r2SCAN predicts that a neutral Cr-on-Zn antisite (Cr_Zn) (3-fold site) in Cr1 F5 S1 Zn1 [P1] (supercell of 32 atoms) has a theoretical widest gap near the Fermi level of 0.821 eV and a theoretical gap between filled and empty levels of 0.821 eV.

PET-MAD-S 1.6 (machine-learned potential) predicts that Cd1 Hf4 Mg3 Pt6 [Pm] has a volume of 18.7 Å³ per atom.

SG4 gives a (11-20) slab of As2 Mg1 Sn2 [R-3m] (8.1 Å thin film) a density of states within about 0.2 eV of the Fermi level of 0.168 states/eV per atom.

PBEsol predicts that a neutral Mn-site vacancy (V_Mn) (next to 12 Mn) in Fe1 Mn7 [Fm-3m] (supercell of 32 atoms) has a density of states within about 0.4 eV of the Fermi level of 1.405 states/eV per atom and a spin polarisation near the Fermi level of -5.73 %.

r2SCAN predicts that Ba2N2Cl [C2/c] has a density of states within about 0.4 eV of the Fermi level of 0.404 states/eV per atom.

PBEsol gives a neutral Zn-site vacancy (V_Zn) in Ag1 Pd2 Zn1 [Fm-3m] (supercell of 32 atoms) a density of states within about 0.4 eV of the Fermi level of 0.235 states/eV per atom.

M06-SX predicts that Sc substituting for Sr (Sc_Sr) in H4 Mg1 Sr1 [Cmc2₁] (site fraction 1/8) has a theoretical widest gap near the Fermi level of 2.882 eV, a theoretical gap between filled and empty levels of 0.970 eV, a net spin moment of the cell of 1 μB and a largest spin moment on one atom of 0.454 μB.

PET-OMAD-S (machine-learned potential) predicts that Hf4 Ru5 Y1 [P4/mmm] has an elastic constant C44 of 65.03 GPa, a Poisson's ratio (Hill average) of 0.289, a longitudinal speed of sound in a polycrystal of 4.740 km/s, a transverse speed of sound in a polycrystal of 2.580 km/s and an elastic Debye temperature of 333.8 K.

r²SCAN+SOC gives a (001) slab of Ag1 O2 Pt1 [P2/m] (19.5 Å thin film) (remark: doubtful: it includes the strain energy of another functional's geometry) a surface energy of 0.67 J/m².

DD-r²SCANH gives Ag2Al2TeSe3 [C2] a theoretical band gap of 2.43 eV.

HSE06 gives Fe2 Pd3 Pt3 [Fmmm] (remark: not the ground state) a net moment of 1.23 μB per atom.

r²SCAN+rVV10+SOC predicts that Pb3SnSe4 [Pmn21] has a theoretical gap between filled and empty levels of 0.090 eV.

PBEsol gives C2 N2 Nb1 Zr3 [R-3m] an elastic constant C33 of 477.3 GPa, an elastic constant C44 of 208.2 GPa, a Poisson's ratio (Hill average) of 0.223, a longitudinal speed of sound in a polycrystal of 8.388 km/s, a transverse speed of sound in a polycrystal of 5.008 km/s and an elastic Debye temperature of 724.5 K.

N12 gives a neutral La-site vacancy (V_La) in In3 Ir1 La3 Sn2 [P31m] (relative to the pure elements, supercell of 27 atoms) (remark: doubtful: it includes the strain energy of another functional's geometry) a defect formation energy of 3.78 eV.

r2SCAN predicts that CaLa2Zn3 [P4/mmm] has a volume of 25.9 Å³ per atom.

HSE06 predicts that Mn substituting for Mg (Mn_Mg) in Cu5 Mg1 [P6/mmm] (site fraction 1/6) has a density of states within about 0.4 eV of the Fermi level of 0.267 states/eV per atom, a spin polarisation near the Fermi level of -0.66 %, a net spin moment of the cell of 4.609 μB and a largest spin moment on one atom of 4.667 μB.

TM gives the (10-10) surface of NaN3 [R-3m] (10.5 Å film) (remark: doubtful: it includes the strain energy of another functional's geometry) a surface energy of 0.49 J/m².

PBEsol gives Sn substituting for P (Sn_P) (3-fold site) in Ba1 P3 [C2/m] (site fraction 1/24) a substitution energy of 1.09 eV.

r²SCAN+D3(BJ) predicts that S substituting for O (S_O) (2-fold site) in H4 O4 P2 Zn1 [Pmma] (site fraction 1/16) has a lattice constant a of 6.392 Å, a lattice constant b of 5.359 Å, a lattice constant c of 7.732 Å, a mean distance from the doped site to its nearest neighbour of 1.982 Å and a change in volume per atom of 7.098 %.

LC-ωPBE predicts that arsenopyrite-type rhodium diphosphide [P2₁/c] has a theoretical band gap of 5.23 eV. Experiment gives it a band gap of 1.0 eV (298 K, one-figure value compiled from Landolt-Börnstein).

r2SCAN predicts that a neutral Sc-on-Co antisite (Sc_Co) (next to 6 Co, 1 Sc and 7 Ti) in Co6 Sc1 Ti5 [Immm] (supercell of 24 atoms) has a density of states within about 0.4 eV of the Fermi level of 0.695 states/eV per atom, a spin polarisation near the Fermi level of 32.72 %, a net spin moment of the cell of 6.494 μB and a largest spin moment on one atom of 1.361 μB.

HSE06 gives the (10-10) surface of NiWP2 [P63/mmc] (5.7 Å film) (remark: doubtful: it includes the strain energy of another functional's geometry) a surface energy of 1.97 J/m².

HSE06 gives Mg3SnSe4 [I-42m] a theoretical widest gap near the Fermi level of 1.710 eV and a theoretical gap between filled and empty levels of 1.710 eV.

BEEF-vdW predicts that ordered Pt₃Al₀.₇₅Ga₀.₂₅ [P-42m] (remark: doubtful: it includes the strain energy of another functional's geometry) has an energy of formation of -0.60 eV per atom.